Calculated properties

r²SCAN gives h-BN-type MgO a calculated direct gap Eg,dir of 4.093 eV. Experiment gives MgO (Fm-3m) a band gap of 7.6 eV. LDA predicts that Pb3ZrO5 (I4/mcm) (at 1.5 GPa) has a calculated band gap of 1.5 eV. PBE gives Ba2ZrPbO6 (P4/mmm) an average electron effective mass of 0.18 m_0. PBEsol predicts that Li4Fe3CoO8 (R-3m) (-1% uniaxial strain along [0001]) has an a-axis length of 5.778 angstrom, a c lattice constant of 14.26 angstrom, a theoretical density of 4.620 g/cm3, a mean distance to the closest neighbouring atom of 1.994 angstrom, a minimum first-shell distance around Co of 1.934 angstrom and a maximum distance from Co to its first-shell neighbors of 1.934 angstrom. HSE06 gives rhombohedral LaCrO3 a magnetic moment per atom of 0.0 μ_B/atom. PBE predicts that LaNbO4 (P-4m2) has a mean atomic volume of 13 Å³/atom. When LaNbO4 (C2/c) is measured, the volume is 13.95 Å³/atom (diffraction). PBEsol predicts that Nb3MoCo8 (P-4m2) (at 12 GPa) (remark: doubtful: a missing or small moment may come from starting with too little spin, or none) has a density of states N(E) averaged over approximately EF ± 0.4 eV of 1.549 states/eV per atom. PBE predicts that BeZnSeTe (P3m1) (ε_biax = +0.75% in the (0001) plane) has a mean atomic volume of 23 Å³/atom. PBEsol gives Ba4ScSbTa2O12 (P4/mmm) a calculated band gap of 0.0 eV. PBE predicts that PtNi3Ge4 (Pm) (+1% biaxial strain in the (100) plane) has an a-axis length of 5.411 angstrom, a length of lattice vector b of 3.600 angstrom, a c lattice constant of 6.036 angstrom, a theoretical density of 9.344 g/cm3, a mean distance to the closest neighbouring atom of 2.398 angstrom and a minimum first-shell distance around Pt of 2.461 angstrom. GW (G0W0@PBE) gives CsAu3O2 (P-3m1) a calculated band gap of 3.4 eV. HSE06@PBE gives Mg2N2O7 (C2/m) a calculated band gap of 1.8 eV. LDA predicts that As3Ga3N4Sb2 (P3m1) has a density of states N(E) averaged over approximately EF ± 0.4 eV of 0.333 states/eV per atom. PBE gives Cd4SSeTe2 (Pm) (uniaxially strained by -0.5% along [010]) a maximum distance from Te to its first-shell neighbors of 2.858 angstrom and a mean ε_trans of 0.164 %. PET-OMat-S (machine-learned potential) predicts that MnCo6Pt (P4/mmm) has a G_VRH of 86.46 GPa, a modulus of elasticity (Hill average) of 190.9 GPa, an elastic constant C11 of 154.9 GPa, an elastic constant C12 of 61.63 GPa, an elastic constant C13 of 40.48 GPa and an elastic constant C33 of 133.2 GPa. GFN1-xTB (tight binding) gives CoNiSi2 (P4/mmm) (ε_biax = -2.4% in the (100) plane) a mean atomic volume of 12 Å³/atom.